First-principles data

Cd2Mg2STe3 [Cm, #8] by HSE06 → volume 31.6 Å³/atom
SrBa3N4Cl2 [P1, #1] by PBEsol → volume 21.8 Å³/atom
RbVOBr4 [C2] by r²SCAN → volume 29.8 Å³/atom
ZrSiO4 [I41/amd] by r²SCAN → volume 10.9 Å³/atom; vs observed: volume 10.94 Å³/atom (diffraction)
CaSrGe [F-43m, #216] by PET-OMat-S (machine-learned potential) → volume 34.5 Å³/atom; vs observed: CaSrGe (Pnma): volume 30.77 Å³/atom (diffraction)
InAuMg2 [P4/mmm, #123] by LDA → volume 18.6 Å³/atom
Pb4SnSeTe4 [C2/m, #12] by PBEsol → volume 31.9 Å³/atom
KIrSe2 [R3m] by PBEsol → volume 22.6 Å³/atom
RuTiSi [Pnma, #62] by mBEEF → volume 14.2 Å³/atom; vs observed: RuTiSi (Ima2): volume 14.16 Å³/atom (diffraction)
KHS (potassium hydrogen sulfide) [P21/m, #11], -1.2% biaxial strain in the (001) plane by PBEsol → volume 21.9 Å³/atom
Hg4MgSTe4 [Imm2, #44], -2% uniaxial strain along [001] by HSE06 → volume 32.5 Å³/atom
CaMgSbI [R-3m] by LDA → volume 31.3 Å³/atom
Zn3MgS3Te [P3m1, #156] by PBEsol → volume 22.1 Å³/atom
In2B3As2Sb3 [Imm2, #44] by HSE06 → volume 21.8 Å³/atom
SO2 (sulphur dioxide) [Ama2, #40] by r²SCAN (remark: doubtful: it relaxed to a cell whose proportions differ from the given one's by over 8%) → volume 13.7 Å³/atom; vs observed: SO2 (Aea2): volume 18.45 Å³/atom (143 K, diffraction)
ZnMgSeS [P1, #1], +2.4% biaxial strain in the (001) plane by r²SCAN → volume 22.8 Å³/atom